crystal & symmetry & case & method & remark & result & expt. \\
\hline
Pt$_3$Al$_7$ intermetallic & Im$\bar{3}$m & Ge$_\text{Al}$ (4-fold site), 7.14% Ge & DFT-r2SCAN & doubtful & density of states within about 0.4 eV of the Fermi level 0.216 states/eV per atom & - \\
tantalum molybdenum nitride (Ta$_5$MoN$_6$) & P$\bar{3}$1m & neutral V$_\text{Ta}$ (site 1 of 3), 36-atom cell & DFT-PBE & - & mean outward shift of the defect site's first shell of neighbours 0.049 Å; largest shift of a host atom 0.157 Å & - \\
Pt2NiCd & C2/m & (010) surface, 6.9 Å film & DFT-r2SCAN & - & work function 4.5 eV & - \\
vanadium tin sulfide (VSnS$_4$) & P2/m & 2D sheet, 2 layers & PBE+D3(BJ) & - & cleavage energy 0.4 J/m2 & - \\
L10 CuNi (110) surface & - & 8.7 Å film & MEAM (force field) & - & surface energy 1.6 J/m2 & - \\
ordered InP$_{0.75}$As$_{0.25}$ (010) surface & Cm & 8.4 Å film & HSE06@PBE & - & ionization energy 5.7 eV & - \\
NiAl & R-3m & (10-10) surface, 5.5 Å film & DFT-PBE & - & mean distance to the nearest neighbour 2.416 Å; distance between the film's outermost nuclei 4.764 Å; shortest distance between two atoms 2.360 Å & - \\
ordered W$_{0.5}$Mo$_{0.5}$Te$_2$ & P$\bar{3}$m1 & neutral V$_\text{Te}$ (site 3 of 4), 36-atom cell, from the pure elements & MACE-MPA-0 (machine-learned potential) & doubtful: it includes the strain energy of another functional's geometry & formation energy 2.2 eV & - \\
ordered HgTe$_{0.75}$Se$_{0.25}$ & P$\bar{4}$3m & - & SevenNet-l3i5 (machine-learned potential) & - & formation energy -0.2 eV/atom & - \\
baddeleyite-type NbNO (010) surface & P2$_1$/c & 5.0 Å film & HSE06@PBE & - & calculated smallest direct gap 2.047 eV & NbNO (P21/c): band gap 2.1 eV (film) \\
hafnium molybdenum nitride (HfMoN$_2$) & P$\bar{6}$m2 & (11$\bar{2}$0) surface plane, 4.4 Å film & revPBE & doubtful: it includes the strain energy of another functional's geometry & surface energy 2.2 J/m2 & - \\
GeSb$_2$Te$_4$ & R$\bar{3}$m & - & DFT-PBEsol & - & lattice constant a 4.248 Å; lattice constant c 38.80 Å; density 6.791 g/cm³; mean distance to the nearest neighbour 2.982 Å; shortest distance between two atoms 2.933 Å & a = 4.25, c = 41 Å (selected-area electron diffraction), density 6.467 g/cm³ (stable, layered, calculated from lattice parameters) \\